Simulation summary

Q: What does r2SCAN+U give for monoclinic Cu13Mg6Co3RhSb3O26 (C2)?
A: The net magnetic moment is 0.00 μB/atom.

Task: estimate the HSE06 hybrid DFT result for orthorhombic KInSiTe4 (I222).
Answer: computed band gap 1.47 eV

Q: What does r2SCAN+U with the gap of HSE06, with independent particles give for CuCoO2 (C2/m)?
A: The film's extinction coefficient k at 248 nm is 0.57 and the film's refractive index n at 248 nm is 2.03.

Task: estimate the r2SCAN meta-GGA result for trigonal CaSc4B4ON2 (P3m1).
Answer: formation energy -1.67 eV/atom

Task: estimate the Boltzmann equation in PET-MAD, on a structure that the potential relaxed and DFT didn't result for Ag3Cu6Cd3SnSb3S13 (R3) (temperature: 300).
Answer: mean width of the phonons, as a share of their frequency, at 300 K by the Boltzmann equation in a learned potential 12.26 %

Q: What does r2SCAN meta-GGA give for the (110) surface of Cs8AlO4 (Ibam)?
A: The surface energy is 0.07 J/m2.

Task: estimate the HSE06 hybrid DFT result for BaTaVO6 (Pmc21).
Answer: computed band gap 2.72 eV

Q: What does r2SCAN+rVV10 give for monoclinic Dy6MgSc2HfS14 (P2/m)?
A: The shear modulus is 48 GPa and the Young's modulus is 122 GPa.

Q: What does perturbation theory (r2SCAN) give for rhombohedral Cd4ZnTe5 (R3m)?
A: The electronic permittivity, as AMSET was given it is 7.6.

Q: What does DFT (PBEsol) give for trigonal VNi2Ga2 (P-3m1)?
A: The shear modulus is 56 GPa and the Young's modulus is 149 GPa.

Task: estimate the perturbation theory (r2SCAN) result for cubic CdTe2 (Pa-3) (temperature: 600, bands: hse06, carriers: electrons, doping: 19).
Answer: electronic permittivity, as AMSET was given it 12.6

Task: estimate the r2SCAN+rVV10 result for the cubic Sc2CoNi (1 1 0) surface (Fm-3m).
Answer: surface energy 1.94 J/m2

Task: estimate the r2SCAN+rVV10 result for trigonal Y3Te2I (P-3m1).
Answer: density 6.06 g/cm³, cohesive energy 4.46 eV/atom and states at Fermi level 0.785 per eV per atom

Task: estimate the r2SCAN meta-GGA result for tetragonal LiGaGeO4 (P4_122).
Answer: volume 9.5 Å³/atom
Experiment gives LiGaGeO4 (R-3) a volume of 12.41 Å³/atom (diffraction).

Task: estimate the r2SCAN meta-GGA result for rhombohedral NdAlO3.
Answer: change of the mean refractive index with pressure 0.43 10⁻³ per GPa, largest stress-optic coefficient 9.50 per TPa, largest acousto-optic figure of merit for longitudinal sound 0.90 10⁻¹⁵ s³/kg and largest Brillouin figure n⁷p²/ρv 91.7 10⁻⁹ m² s/kg

Q: What does r2SCAN meta-GGA give for LiNbO3-type MgTiO3?
A: The formation energy is -3.22 eV/atom.
Experiment gives MgTiO3 (R-3) a formation enthalpy of -1571.1 kJ/mol (298 K).

Q: What does Boltzmann equation in r2SCAN+rVV10 give for CdZnSn2Sb4 (I-4) (remark: without scattering by electrons)?
A: The ratio of the best direction's lattice thermal conductivity to the worst's at 300 K by the Boltzmann equation in r2SCAN is 1.04, the lattice thermal conductivity in its worst direction at 300 K by the Boltzmann equation in r2SCAN is 7.00 W/(m K) and the mean lattice thermal conductivity in r2SCAN with dispersion forces at 300 K is 7.2 W/(m K).

Q: What does DFT (PBEsol) give for rhombohedral TiNb6Al (R-3m)?
A: The net magnetic moment is 0.00 μB/atom.

Task: estimate the DD-r2SCANH with spin-orbit coupling result for orthorhombic K2SnSi3O9·H2O (P2_12_12_1).
Answer: excess of the least direct gap over the band gap by DD-r2SCANH 0.00 eV

Q: What does a learned potential, on a structure that the potential relaxed and DFT didn't give for Na2LiAu2 (P42/mnm)?
A: The volume by a learned potential, on a structure that it relaxed and DFT didn't is 20.80 Å³ per atom, the formation energy by a learned potential, on a structure that it relaxed and DFT didn't is -0.194 eV per atom and the energy above rivals by a learned potential, on a structure that it relaxed and DFT didn't is 92 meV per atom.

Q: What does r2SCAN meta-GGA give for Nb2WTe3S6 (Pmc21)?
A: The ratio of the second-greatest to the greatest of the three principal plasma energies is 0.86, the share of sunlight that a flat surface absorbs is 55 %, the transmittance of daylight through a film 10 nm thick is 54 %, the plasmonic quality −ε1/ε2 at 633 nm is 0.00, the reflectance at 633 nm is 40 % and the contrast of the reflectance between polarisations at 633 nm is 33 points.

Q: What does r2SCAN meta-GGA give for monoclinic Cu2Si2As3P (C2)?
A: The shear modulus is 22 GPa and the Young's modulus is 60 GPa.

Q: What does r2SCAN+rVV10 give for the orthorhombic ZnSbAsO4 (1 1 0) surface (Pbam)?
A: The surface energy is 0.45 J/m2.

Task: estimate the r2SCAN meta-GGA result for WMoTc2 (Fm-3m).
Answer: volume 15.1 Å³/atom